WTiCV (space group R3m) / PBE / mean atomic volume 13.2 A^3/atom
DyAuSn (space group P63mc) / PBEsol / mean atomic volume 23.0 A^3/atom
Y2Al3N5 (space group Immm) / PET-MAD-S 1.6 (machine-learned potential) / mean atomic volume 11.1 A^3/atom
PbZn2PAs (space group P4mm) / PBE / mean atomic volume 24.1 A^3/atom
AuInTe2 (space group P-6m2), at 2 GPa / LDA / mean atomic volume 30.9 A^3/atom
AuC6 (space group P6/mmm) / CHGNet 0.3.0 (machine-learned potential) (remark: doubtful: it relaxed to a cell whose proportions differ from the given one's by over 8%) / mean atomic volume 13.8 A^3/atom
WMo2ReS8 (space group Pmm2), -1.5% uniaxial strain along [001] / PBE+D3(BJ) / mean atomic volume 17.0 A^3/atom
HfGe2SiO8 (space group P3m1) / PBEsol / mean atomic volume 22.0 A^3/atom
AuSbAsBr (space group P3m1), at p = 2 GPa / PW91 / mean atomic volume 24.5 A^3/atom
ZnPbO2 (space group P4mm) / rev-vdW-DF2 / mean atomic volume 16.4 A^3/atom
fluorite-type bismuth dioxide / PBEsol / mean atomic volume 13.5 A^3/atom; vs lab value: BiO2 (P21/m): volume = 23.80 Å³/atom (298 K, diffraction)
FeSi-type ruthenium monosilicide (space group P213), uniaxially strained by +3% along [111] / PBE / mean atomic volume 13.5 A^3/atom
zinc oxide (space group P63/mmc) / PBE+D3(BJ) / mean atomic volume 14.2 A^3/atom; vs lab value: ZnO (P63mc): volume = 11.90 Å³/atom (298 K, diffraction)
CuMnSb (space group F-43m) / WC (remark: not the ground state) / mean atomic volume 17.9 A^3/atom
Al2Cu (space group I4/mmm), uniaxially strained by -2% along [100] / EAM (force field) / mean atomic volume 13.3 A^3/atom; vs lab value: unstrained Al2Cu (I4/mcm): volume = 14.96 Å³/atom (diffraction)
LuYAg6 (space group R-3m) / PBEsol / mean atomic volume 19.1 A^3/atom
W2MoSi6 (space group C222), -0.5% biaxial strain in the (001) plane / PET-OMAD-S+D3(BJ) (machine-learned potential) / mean atomic volume 12.8 A^3/atom
Sr2FeI6 (space group Fm-3m) / LDA / mean atomic volume 31.6 A^3/atom
PdCoOS (space group R3m), uniaxially strained by +1.2% along [0001] / PET-OMat-S (machine-learned potential) / mean atomic volume 13.3 A^3/atom
Al5PAs4 (space group I-4), -3% (001) biaxial strain / GFN1-xTB (tight binding) / mean atomic volume 21.0 A^3/atom
zirconium titanate (space group P-4m2), at p = 2 GPa / PBEsol / mean atomic volume 10.3 A^3/atom
CuC5N3H4S (space group P21) / PBE+D3(BJ) / mean atomic volume 11.4 A^3/atom; vs lab value: volume = 12.08 Å³/atom (293 K, diffraction)
LaYAl2O6 (space group P4/mmm) / SevenNet-0 (machine-learned potential) / mean atomic volume 10.7 A^3/atom
LaPd2Ge2 (space group I4/mmm) / r²SCAN / mean atomic volume 19.5 A^3/atom